Calculated properties

C15 CaAl$_{2}$ (space group Fd$\bar{3}$m, No. 227) was studied in PBEsol, where its formation energy per atom equals -0.34 eV atom⁻¹. In the lab, it shows a formation enthalpy of -100 kJ/mol, or -0.346 eV/atom.
Within r2SCANh, NiPS$_{3}$ (space group C2/m, No. 12) is found to have a formation energy per atom of -0.53 eV atom⁻¹.
CsCl-type ScPd was studied in BLYP, where its formation energy per atom equals -0.97 eV atom⁻¹. Measurements on it find a formation enthalpy of -179 kJ/mol.
filled skutterudite CeOs$_{4}$P$_{12}$ was studied in vdW-DF-cx, where its formation energy per atom equals -0.67 eV atom⁻¹.